{"compound": "In3PAsSb", "space_group": "P-4m2", "method": "r2SCAN0", "calculated widest gap near the Fermi level [eV]": 1.054, "calculated gap between filled and empty levels [eV]": 1.054}
{"compound": "Hg2Cd4SSe5", "space_group": "R3", "system": "As atom occupying a Hg lattice site (site 1 of 2), 1-in-4 replacement", "method": "HSE06", "calculated widest gap near the Fermi level [eV]": 1.351, "calculated gap between filled and empty levels [eV]": 0.000}
{"compound": "WZn3N4", "space_group": "Pmn2_1", "system": "P atom occupying a N lattice site (site 3 of 3), dopant: P, 12.5%", "method": "WC", "calculated widest gap near the Fermi level [eV]": 1.809, "calculated gap between filled and empty levels [eV]": 1.809, "experiment": "undoped WZn3N4 (Pmn21): band gap 4.0 eV (powder, diffuse reflectance)"}
{"compound": "MgHgTe2", "space_group": "Pmn21", "system": "Ag substituting for Hg, 1 in 8", "method": "HSE06", "calculated widest gap near the Fermi level [eV]": 1.305, "calculated gap between filled and empty levels [eV]": 0.000}
{"compound": "Fr2CoF6", "space_group": "Fm-3m", "system": "Cs substituting for Fr, 12.5% Cs", "method": "r2SCAN", "calculated widest gap near the Fermi level [eV]": 0.985, "calculated gap between filled and empty levels [eV]": 0.985}
{"compound": "TiZr2Se6", "space_group": "P-3m1", "method": "r2SCAN+D3(BJ)-ATM", "calculated widest gap near the Fermi level [eV]": 0.261, "calculated gap between filled and empty levels [eV]": 0.261}
{"compound": "Al2Ga5InP8", "space_group": "Pm", "method": "LDA", "calculated widest gap near the Fermi level [eV]": 1.300, "calculated gap between filled and empty levels [eV]": 1.300}
{"compound": "Cd2HgZnS4", "space_group": "I-4", "system": "neutral Zn-on-Hg antisite, 32-atom cell", "method": "r2SCAN+D4", "calculated widest gap near the Fermi level [eV]": 1.365, "calculated gap between filled and empty levels [eV]": 1.365}